r²SCAN predicts that hexagonal wurtzite AlN with 4.17% anion-site P doping (stress-free, Al48P2N46 cell) (remark: not checked against measurements) has a lattice constant a of 3.139 Å and a lattice constant c of 5.025 Å. r²SCAN predicts that RuLu₃ (Pnma) (axes c < a < b) has a lattice constant a of 7.168 Å, a lattice constant b of 8.832 Å and a lattice constant c of 6.128 Å. r2SCAN+rVV10 gives Mg and Ti co-doped wurtzite GaN (16.7% and 16.7% of cation sites, respectively) ((0001) film at -2% biaxial strain, one quasi-random Ga32Mg8Ti8N48 cell) (remark: not checked against measurements) a lattice constant a of 3.164 Å and a lattice constant c of 5.253 Å. GGA-PBEsol predicts that Pca2_1 ZrO₂:(Gd,Ga) with 6.25% Gd and 6.25% Ga on the cation sublattice and 3.12% charge-compensating V_O on the O sublattice (stress-free, one quasi-random Zr28Gd2Ga2O62 cell) (remark: not checked against measurements) has a lattice constant a of 5.260 Å, a lattice constant b of 5.063 Å and a lattice constant c of 5.105 Å. r²SCAN gives Zr5AlSb3 (P63/mcm) a lattice constant a of 8.691 Å and a lattice constant c of 5.843 Å. GGA-PBEsol gives wurtzite GaN doped with 33.3% Gd on the cation sites ((0001) film at 0% biaxial strain, one quasi-random Ga32Gd16N48 cell) (remark: not checked against measurements) a lattice constant a of 3.405 Å and a lattice constant c of 5.346 Å. DFT-LDA gives polar orthorhombic (Pca21) ZrO₂ ((101) film at +3% biaxial strain) (remark: not checked against measurements) a lattice constant a of 5.227 Å, a lattice constant b of 5.167 Å and a lattice constant c of 5.044 Å. When LaLiGe2 (Pnma) is measured, a = 7.841, b = 4.006, c = 10.876 Å (200 K, diffraction, on the paper's own axes). r²SCAN predicts that LaLiGe₂ (Pnma) (axes b < a < c) has a lattice constant a of 7.916 Å, a lattice constant b of 4.011 Å and a lattice constant c of 10.916 Å.